First-principles data

crystal & space group & case & method & volume per atom [A^3/atom] & lab value \\
\hline
K2SrMg2S4 & C2/m & - & hybrid DFT (HSE06) & 27.3 & - \\
Ge3Si5 & R3m & -1.6% uniaxial deformation along [0001] & Tersoff (force field) & 20.7 & - \\
zinc gallium bismuth oxide (Zn2GaBiO6) & R3 & - & Hartree-Fock+SOC & 10.8 & - \\
ScVO4 & P2/c & - & DFT (PBEsol) & 10.0 & ScVO4 (I41/amd): volume 11.79 Å³/atom (296 K, diffraction) \\
GeSi3 & R-3 & +0.5% biaxial strain in the (0001) plane & MS-B86bl & 19.0 & - \\
YTiNO2 & I212121 & - & WC & 11.4 & - \\
lutetium gold germanide (LuAuGe) & P63mc & +1% uniaxial deformation along [1-100] & DFT (r2SCAN) & 20.0 & unstrained LuAuGe (P63mc): volume 19.68 Å³/atom (diffraction) \\
calcium silver silicide (CaAg3Si) & I4mm & - & DFT (PBEsol) & 19.9 & - \\
Ca2Au2AsP & C2/m & - & BEEF-vdW & 22.6 & - \\
InB4N4P & R3m & - & DFT (PBEsol) & 8.6 & - \\
aluminum nitride (AlN) & Fm-3m & +0.8% uniaxial deformation along [111] & MEAM (force field) & 8.6 & unstrained AlN (P63mc): volume 10.43 Å³/atom (diffraction) \\
MoAg3 & Pmmm & - & SG4 & 16.2 & - \\
B19 VPt & - & +1.5% uniaxial deformation along [001] & DFT (r2SCAN) & 14.1 & unstrained VPt (P4/mmm): volume 14.08 Å³/atom (diffraction) \\
Pb2GeSi2 & R-3m & - & PET-OMAD-S (machine-learned potential) & 26.6 & - \\
Ga2NAs & P3m1 & -0.5% biaxial strain parallel to (0001) & DFT (r2SCAN) & 16.6 & - \\
intermetallic Nb2MoRu4Rh & P4/mmm & - & MACE-MPA-0 (machine-learned potential) & 15.3 & - \\
francium cesium rhodium fluoride (FrCsRhF5) & Pmmm & - & DFT (r2SCAN) & 22.5 & - \\
In3NAs2 & P3m1 & - & PET-MAD-S 1.6 (machine-learned potential) & 23.7 & - \\
copper indium gallium oxide (Cu2InGaO4) & C2/m & - & PET-OMAD-S (machine-learned potential) & 12.3 & - \\
intermetallic TiAgZnCd & P4mm & - & GAM & 18.2 & - \\
A15 tantalum metal & - & - & optB86b-vdW & 18.4 & Ta (P-421m): volume 18.41 Å³/atom (diffraction) \\
LiCuGa2Se2S2 & C2 & +1.2% biaxial strain parallel to (010) & hybrid DFT (HSE06) & 21.2 & - \\
Rb3ClBr2 & P-3m1 & - & DFT (r2SCAN) & 39.7 & - \\
B8 barium monoxide & - & - & hybrid DFT (HSE06) & 20.4 & - \\